Computed values

Calculations on Cs2CeCl6 (space group Fm-3m) with PET-OMat-S+D3(BJ) (machine-learned potential) yield a volume of 33.6 A^3/atom. In the lab, Cs2CeCl6 (P-3m1) shows a volume of 32.48 Å³/atom (diffraction).
Calculations on ScTiO3 (space group Pmn21) with MACE-MPA-0+D3(BJ) (machine-learned potential) yield a volume of 9.7 A^3/atom.
Calculations on ceria (CeO2) with rVV10+U yield a volume of 13.9 A^3/atom. In experiments on it, the volume is 13.18 Å³/atom (298 K, diffraction).
Calculations on Ag3Sn5 (space group Pmmm) with PET-MAD-S 1.6 (machine-learned potential) yield a volume of 23.0 A^3/atom.